First-principles data

| Formula | Symmetry | experiment | Theory | Theoretical band-gap energy [eV] |
|---|---|---|---|---|
| KAu3S2 | #164 | - | HSE | 2.76 |
| BaTiSeS2 | C2221 | - | HSE | 0.48 |
| CaC2 | C2/m | - | HSE | 3.82 |
| LuBiO2Se | #11 | - | HSE | 2.70 |
| CsScO2 | #64 | - | GGA-PBE | 3.43 |
| CuMnSbSe4 | #16 | - | r²SCAN | 0.00 |
| Y2CuMnO6 | #14 | - | r²SCAN | 0.26 |
| PbSnBr4 | #31 | - | HSE | 3.55 |
| barium hydride | #62 | - | r2SCAN+rVV10 | 3.20 |
| alpha-tin monosulfide | #62 | band gap 1.1 eV (orthorhombic, approximate) | r²SCAN | 1.18 |
| NaLiTiO3 | #12 | - | HSE | 5.00 |
| KBaRuO4 | #12 | - | r²SCAN | 0.40 |
| KCrSe2 | R-3m | - | r²SCAN | 1.23 |
| Cs2PdBr4 | C2/m | - | HSE | 2.89 |
| cotunnite-type stannous chloride | #62 | band gap 3.9 eV (300 K, diffuse reflectance) | HSE | 3.94 |
| VMo3 | #225 | - | r²SCAN | 0.00 |
| HfCoGa5 | P4/mmm | - | r²SCAN | 0.00 |
| LiCoBO3 | #9 | - | r²SCAN | 2.21 |
| KBiO2 | #6 | - | rev-vdW-DF2 | 1.15 |
| aluminum niobate | #216 | - | HSE | 6.58 |
| Tl4SnSBr4 | #6 | - | r2SCAN+rVV10 | 1.82 |
| Lu3AuO4 | #63 | - | HSE | 2.23 |
| Ti2VS4 | #12 | - | r2SCAN+D4 | 0.00 |
| ScMoBr6 | #51 | - | r2SCAN+U | 2.22 |
| Li2NiRhB | Cm | - | r²SCAN | 0.00 |
| dimolybdenum carbide | #164 | Mo2C (hexagonal, L'3 type, P63/mmc): band gap 0 eV (a metal, no gap) | r²SCAN | 0.00 |
| BaPbSiO3(SeO3) | #1 | - | HSE | 4.91 |
| Cs2AgSb | #63 | - | HSEsol | 1.28 |
| KSn | #15 | - | HSE | 1.11 |
| Na2ThF6 | P321 | - | DD-r2SCANH with spin-orbit coupling | 12.29 |
| EuCuTeF | #129 | - | HSE | 2.24 |
| ZrTiCl | #164 | - | vdW-DF-cx | 0.00 |